PbGe3 (P-4m2), neutral Ge vacancy (next to 4 Ge), 32-atom cell, Ge-rich by LDA => formation energy 1.9 eV
ordered W0.5Mo0.5Se2 (C2/m), freestanding sheet, 1-layer slab by LDA => electron affinity 4.1 eV
SnSi2GeO8 (Pmmm) by MACE-MPA-0 (machine-learned potential) => formation energy -2.1 eV/atom
As2Te3 (C2/m), sheet, 4 layers by PBE+D3(BJ) => mean distance to the nearest neighbour 2.745 Å, height between the outermost atoms 27.20 Å, mean spacing of the layers 7.002 Å
MnS (R-3m) by PBE => largest spin moment on one atom 4.084 μB [experiment: MnS (α, Fm-3m): ordered moment = 5 μB (for Mn, 4.2 K)]
YSc2GaN4 (R3m), neutral yttrium monovacancy (V(Y)), pure-element reservoirs, 32-atom supercell by PET-MAD-S 1.6+D3(BJ) (machine-learned potential) => formation energy 8.0 eV
GaBN2 (R3m), (11-20) face, 5.8 Å slab by HSE06@PBE => ionization potential 6.2 eV
Sn2Pb3Si3 (P3m1), (11-20) face, 4.4 Å slab by PBE (remark: doubtful) => density of states within about 0.2 eV of the Fermi level 0.348 states/eV per atom
ordered FeS0.5Se0.5 (P4mm) by rev-vdW-DF2 => formation energy -0.5 eV/atom
SnBiSbTe4 (R3m), sheet, 2 layers by LDA => ionization potential 4.9 eV
chalcopyrite CuInS2 (I-42d), (110) face, 9.9 Å slab by r²SCAN => ionization potential 5.2 eV [experiment: CuInS2 (I-42d): ionisation energy = 5.05 eV]
ordered Cd0.2Zn0.8S (Cm) by PBEsol => calculated widest gap near the Fermi level 1.544 eV, calculated gap between filled and empty levels 1.544 eV [experiment: Cd0.2Zn0.8S (alloy, F-43m): band gap = 3.25 eV (film, 190 nm, optical absorption)]
Pt6CoPdSi8 (Pm) by PBE => density of states within about 0.4 eV of the Fermi level 0.253 states/eV per atom
La3Si2 (P4/mbm) by r²SCAN => lattice constant a 7.937 Å, lattice constant c 4.482 Å [experiment: a = 7.87, c = 4.5 Å]
TiTaNbC3 (I4mm) by r2SCAN+rVV10 => density of states within about 0.2 eV of the Fermi level 0.315 states/eV per atom
BaHgO2 (R-3m), (11-20) face, 8.4 Å slab by HSE06@PBE => calculated smallest direct gap 3.956 eV
MoSSe (P-6m2), neutral molybdenum monovacancy (V(Mo)) (next to 6 Se), pure-element reservoirs, 24-atom supercell by PBE+D3(BJ) => formation energy 5.1 eV
ordered Ga0.5Al0.5As (Cm), (010) face, 6.0 Å slab by HSE06@PBE => calculated band gap 1.6 eV
ordered Mo0.5W0.5O3 (Amm2) by PBEsol => volume 14 Å³/atom
FeB-type YPt (Pnma) by PBE => calculated band gap 0.0 eV
LiAlNi4Se8 (I-4m2), neutral nickel monovacancy (V(Ni)), pure-element reservoirs, 28-atom supercell by AM05 (remark: doubtful: it includes the strain energy of another functional's geometry) => formation energy 1.3 eV
PtPd3Ni2Si3 (Amm2), (010) face, 21.1 Å slab by r²SCAN (remark: doubtful: it includes the strain energy of another functional's geometry) => surface energy 2.0 J/m2
ordered Ge0.125Si0.875 (R3m), gallium-for-germanium substitution (Ga(Ge)), +1% biaxial strain in the (0001) plane (cubic {111}), 1 in 4 substituted by LDA => substitution energy 0.6 eV
NbWC2 (P4/mmm), (110) face, 6.6 Å slab by PBEsol => surface energy 1.6 J/m2